Computed values

## CuAl2-type FeGe2, +3% axial strain in the [100] direction
DFT (PBEsol) results
spin polarisation near the Fermi level: -19.18 %
largest spin moment on one atom: 1.237 μB
energy relative to the unstrained cell: 10.24 meV/atom
uniaxial stress, positive in tension: 7.825 GPa
measured: unstrained FeGe2 (tetragonal Al2Cu type, I4/mcm): ordered moment 1.2 μB (for Fe)

## Ba2CaS3 (space group P-3m1)
r2SCAN0 results
calculated band gap: 3.96 eV

## Ga2La (space group P6/mmm), +2% axial strain in the [1-100] direction
DFT (r2SCAN) results
remark: without LO-TO splitting
highest zone-center phonon frequency: 241 cm⁻¹

## Fe2O6SrZr (space group P4/mmm)
HSEsol results
calculated band gap: 0.00 eV